Calculated properties

Q: What does DFT-PBE give for half-Heusler NiScSb?
A: The calculated VBM–CBM gap is 0.3 eV.
When it is measured, the band gap is 0.38 eV (Arrhenius fit of resistivity).

Task: estimate the WC result for ordered Ba0.5Sr0.5TiO3 in R3m.
Answer: calculated VBM–CBM gap 2.1 eV
When Ba0.5Sr0.5TiO3 (alloy, Pm-3m) is measured, the optical gap is 3.2 eV (film, spin-coated at 8000 rpm on Si, annealed at 850 C, Tauc plot from reflectance).

Task: estimate the DFT-PBE result for ordered Mg0.5Zn0.5Te in P3m1.
Answer: calculated smallest valence-to-conduction band gap at the same k-point 1.220 eV

Q: What does DFT-PBEsol give for L10 CuNi (remark: doubtful)?
A: The average DOS within approximately ±0.4 eV of the Fermi level is 1.175 states/eV per atom.

Task: estimate the MACE-MPA-0 (machine-learned potential) result for Cd2MgO3 in P3m1.
Answer: volume 15 Å3/atom

Q: What does HSEsol give for the (100) InSc2YN4 surface in I4/mmm (7.0 Å film)?
A: The CBM depth below vacuum is 2.3 eV.

Task: estimate the PET-MAD-S 1.6 (machine-learned potential) result for the (100) ordered Ta0.25Nb0.75S2 surface in Cmmm (12.7 Å film).
Answer: surface energy per unit area 0.4 J/m2

Q: What does PET-OMAD-S (machine-learned potential) give for AlCu3Ag4 in Pmm2?
A: The Voigt–Reuss–Hill shear modulus is 33.02 GPa, the E_Hill is 91.03 GPa and the Poisson's ratio (Hill) is 0.379.

Q: What does SevenNet-l3i5 (machine-learned potential) give for the (11-20) surface of Ta2AsP in P-6m2 (10.1 Å film)?
A: The surface energy per unit area is 1.9 J/m2.

Q: What does PBEsol0 give for neutral antisite P on the In sublattice in CuPt-ordered In0.5Al0.5P in R3m (28-atom cell)?
A: The calculated occupied-unoccupied gap is 1.644 eV.

Q: What does DFT-PBEsol give for CuW in Cmme (remark: doubtful: it includes the strain energy of another functional's geometry)?
A: The formation enthalpy is 0.2 eV per atom.

Task: estimate the DFT-PBEsol result for the (10-10) surface of wurtzite AlN in P63mc (16.2 Å film).
Answer: ionization potential (IP) 5.7 eV
In experiments on AlN (P63mc), the ionisation energy is 9.5 eV (air-exposed epitaxial film, unchanged after sputter and anneal, synchrotron ARUPS).

Q: What does PBEsol0 give for a substitutional Ga impurity at the Sn site in CdI2-type SnSe2 (1 in 9)?
A: The highest spin magnetic moment among all atomic sites is 0.057 μB.

Q: What does SevenNet-0 (machine-learned potential) give for the (100) ordered AgCl0.6Br0.4 surface in Immm (5.9 Å film)?
A: The surface energy per unit area is 0.3 J/m2.

Task: estimate the DFT-PBE result for ordered InSb0.75As0.25 in P-43m.
Answer: incompressibility 39 GPa

Q: What does SevenNet-0+D3(BJ) (machine-learned potential) give for a 2D sheet of rhombohedral Sb2Se3 (2 layers)?
A: The energy of cleavage is 0.4 J/m2.

Q: What does RPBE give for a substitutional Cl impurity at the C site in WTiC2 in R-3m (1 in 26)?
A: The average DOS within approximately ±0.4 eV of the Fermi level is 0.315 states/eV per atom.

Q: What does DFT-PBEsol give for Ag2PbGeS4 in Aem2?
A: The lattice parameter along the a axis is 7.138 angstrom, the length of lattice vector b is 7.551 angstrom, the c is 14.07 angstrom, the crystallographic density D_x is 5.464 g/cm3, the average nearest-neighbour interatomic distance is 2.353 angstrom and the average nearest-neighbor distance around Ge (CN = 4) is 2.256 angstrom.

Q: What does r2SCAN+D3(BJ) give for a substitutional vanadium impurity at the Hf site in ordered Hf0.5Zr0.5S1.5Te0.5 in P3m1 (1 in 4)?
A: The substitution energy is 3.6 eV.

Q: What does MACE-MPA-0 (machine-learned potential) give for WZrC2 in P-6m2 (remark: without LO-TO splitting)?
A: The top zone-centre optical mode is 562 cm⁻¹.

Q: What does LAK give for Se substituting for P (next to 6 Os and 3 Zr) in ZrOsP in P31m (1 in 9) (remark: doubtful: it includes the strain energy of another functional's geometry)?
A: The substitution energy is 2.0 eV.

Task: estimate the PET-MAD-S 1.6 (machine-learned potential) result for the (001) surface of rock-salt PbSe in Fm-3m (12.2 Å film).
Answer: surface energy per unit area 0.2 J/m2

Q: What does DFT (LDA) give for neutral interstitial Se in Sn3S2Se in P-3m1 (24-atom cell, from the pure elements) (remark: doubtful)?
A: The formation energy E_f is 3.1 eV.

Task: estimate the DFT-HSE06 result for the (11-20) SnPb2Se3 surface in P-3m1 (4.3 Å film).
Answer: ionization potential (IP) 5.0 eV

Q: What does DFT-r2SCAN give for the (11-20) InTiZrN surface in P-6m2 (8.0 Å film) (remark: doubtful: it includes the strain energy of another functional's geometry)?
A: The surface energy per unit area is 1.7 J/m2.

Task: estimate the PBE+D3(BJ) result for neutral antisite Ti on the Li sublattice in Ti3LiS6 in P-3m1 (40-atom cell, from the pure elements).
Answer: formation energy E_f 0.3 eV

Q: What does DFT-PBE give for AuAgAs2O6 in C2/c?
A: The volume is 19 Å3/atom.

Q: What does revPBE give for a slab cut parallel to the (111) plane of NiSi2 (about 12 Å thick, with Ti for the outermost Si)?
A: The highest spin magnetic moment among all atomic sites is 0.282 μB.

Task: estimate the DFT-PBE result for SnZnPAs in Cc.
Answer: min. internuclear distance 2.393 angstrom

Task: estimate the DFT-r2SCAN result for a substitutional N impurity at the C site (4-fold site) in WSiC2 in R3m (1 in 14).
Answer: average DOS within approximately ±0.4 eV of the Fermi level 0.351 states/eV per atom

Q: What does PET-MAD-S 1.6 (machine-learned potential) give for the (10-10) wurtzite CdSe surface (3.8 Å film)?
A: The surface energy per unit area is 0.3 J/m2.

Q: What does DFT (LDA) give for ordered Mg0.5Zn0.5GeO3 in R3?
A: The electron band mass is 0.26 m_0.